Calculated properties

We ran GGA-PBEsol on Ni9Al2Si (P4/mmm) (at 6 GPa) and found that its volume is 10 Å³/atom.

We ran r²SCAN on LuAgMo2O8 (P-3m1, No. 164) and found that its volume is 16 Å³/atom.

We ran r²SCAN on Na2Li2SrP2 (R-3m) and found that its volume is 21 Å³/atom.

When SrMg2Ag2 (I4/mmm, No. 139) is calculated with r²SCAN, the volume is 25 Å³/atom.

When ordered Sn0.25Ge0.75Se (I4/mmm, No. 139) is calculated with PET-OMat-S (machine-learned potential), the volume is 24 Å³/atom.

When Mg4La4BiP3O2 (Amm2) is calculated with MACE-MPA-0 (machine-learned potential), the volume is 21 Å³/atom.

When Ge4SeSTe2 (I-4, No. 82) is calculated with GGA-PBEsol, the volume is 25 Å³/atom.

We ran GGA-PBEsol on WAs2 (C2/m, No. 12) ((100) plane strained biaxially by +1.2%) and found that its volume is 17 Å³/atom.

When Al2OTe2 (Imm2, No. 44) is calculated with PET-MAD-S 1.6+D3(BJ) (machine-learned potential) (remark: doubtful: it relaxed to a cell whose proportions differ from the given one's by over 8%), the volume is 27 Å³/atom.

When L21 TaCo2Al ((001) plane strained biaxially by +0.5%) is calculated with EAM (force field), the volume is 14 Å³/atom.

We ran GGA-PBEsol on SrAg2 (P6/mmm) and found that its volume is 26 Å³/atom. Measurements on SrAg2 (Imma) find a volume of 25.57 Å³/atom (diffraction).

We ran PET-OMAD-S (machine-learned potential) on CrB-type NbB (under uniaxial strain of -2% in the [100] direction) and found that its volume is 11 Å³/atom. Experiment gives unstrained NbB (Cmcm) a volume of 11.39 Å³/atom (diffraction).

When Ba2Sc2Sn2O (I4/mmm, No. 139) is calculated with OFR2, the volume is 27 Å³/atom.

We ran r2SCAN+D3(BJ) on ordered Ta3Te1.5S0.5 (Amm2, No. 38) (at 6 gigapascals) and found that its volume is 20 Å³/atom.

When VFe (Imma) is calculated with r²SCAN (remark: doubtful), the volume is 12 Å³/atom. Experimentally, VFe (Pm-3m) has a volume of 12.32 Å³/atom (diffraction).

We ran SevenNet-l3i5 (machine-learned potential) on Hg4ZnSe4Te (Imm2, No. 44) ((001) plane strained biaxially by +2%) and found that its volume is 31 Å³/atom.